DFT-LDA run on PdZn (No. 166) finished: volume = 14 Å³/atom [observed: PdZn (P4/mmm): volume 14.06 Å³/atom (diffraction)]
DFT (PBEsol) run on hexagonal tungsten trioxide (No. 191) finished: lattice constant a = 7.403 Å, lattice constant c = 3.808 Å, density = 6.389 g/cm³, mean distance to the nearest neighbour = 1.905 Å, shortest distance between two atoms = 1.904 Å [observed: a = 7.298, c = 3.899 Å (powder, diffraction); WO3 (monoclinic, P21/c): density 7.2 g/cm³]
DFT (PBE) run on AlIn2BN4 (Cm) finished: volume = 12 Å³/atom
DFT-LDA run on (10-10)-oriented NiPd surface (No. 166), 6.1 Å thick film finished: work function = 5.3 eV
DFT (PBEsol) run on C3GaInN6 (No. 161) finished: density = 3.616 g/cm³, mean distance to the nearest neighbour = 1.389 Å, lattice constant a = 5.852 Å, lattice constant c = 28.30 Å, mean distance from Ga to its 6 nearest neighbours = 2.069 Å, mean distance from In to its 6 nearest neighbours = 2.231 Å
DFT-LDA run on (0 0 1)-oriented perovskite magnesium metagermanate surface (No. 62), 7.4 Å thick film finished: surface energy = 1.7 J/m2
DFT (PBEsol) run on (1 1 0)-oriented InN2Sc surface (No. 123), 4.5 Å thick film finished: surface energy = 1.0 J/m2
DFT (PBE) run on In3Sb3SeTe8 (No. 8) finished: theoretical band gap = 0.0 eV
rev-vdW-DF2 run on GeO4Sn3 (No. 4), 2D sheet, number of layers: 2 finished: theoretical band gap = 1.8 eV
DFT (PBE) run on In2GaAlAs3P (Pmm2) finished: volume = 26 Å³/atom
DFT (PBEsol) run on ruthenium (Ru), thin (10-10)-oriented layer, ~9 Å thick, outermost Ru replaced by Co finished: magnetic moment = 0.4 μB/atom
DFT (PBEsol) run on (11-20)-oriented MgO4Zn3 surface (No. 156), 6.5 Å thick film finished: surface energy = 1.1 J/m2
r2SCAN+D3(BJ) run on Ga2SeTe (No. 164), 2D sheet, 1 monolayer (remark: doubtful: it includes the strain energy of another functional's geometry) finished: formation energy = -0.5 eV/atom
DFT (PBEsol) run on CoPdSi (No. 189), Al_Si (next to 6 Co and 3 Pd), 1 in every 9 substituted (remark: doubtful) finished: net spin moment of the cell = 4.606 μB
HSE06 hybrid DFT run on Cl5IK2Re (No. 107) finished: magnetic moment = 0.3 μB/atom
DFT-LDA run on OsPt4 (No. 166) finished: theoretical band gap = 0.0 eV
GFN1-xTB (tight binding) run on GaIn3N4 (No. 215) finished: shear modulus (Hill average) = 35.85 GPa, Young's modulus (Hill average) = 93.65 GPa, energy of mixing from GaN and InN in the F-43m structure = -39.70 meV/atom, Poisson's ratio (Hill average) = 0.306, Vickers hardness (empirical estimate) = 5.413 GPa, longitudinal speed of sound in a polycrystal = 4.594 km/s
DFT-LDA run on AgAuBa2Bi2 (No. 187) (remark: doubtful) finished: lattice constant c = 9.025 Å
DFT (PBEsol) run on C40 VSi2 (P6222), (0001) surface, 4.2 Å film finished: density of states within about 0.2 eV of the Fermi level = 0.799 states/eV per atom
r2SCAN meta-GGA run on (1 0 0)-oriented α-rubidium tetrafluoroaluminate surface (No. 127), 10.4 Å thick film (remark: doubtful: it includes the strain energy of another functional's geometry) finished: surface energy = 0.5 J/m2
DFT (PBEsol) run on HfSe6TaZr, I_Se (next to 2 Ta and 1 Zr) in a sheet, 1 in every 18 substituted finished: substitution energy = 0.0 eV
LAK run on Al3In3N4P2 (No. 156), Ge_Al (next to 3 N), 16.7% Ge doping finished: density of states within about 0.4 eV of the Fermi level = 0.088 states/eV per atom
DFT-LDA run on N2SeTh2 (No. 139), Br_Se, 1 in every 5 substituted (remark: doubtful) finished: net spin moment of the cell = 0.005 μB, largest spin moment on one atom = 0.000 μB
HSE06@PBE run on BiSbSe2Te (No. 166), 2D sheet, number of layers: 3 finished: electron affinity = 4.6 eV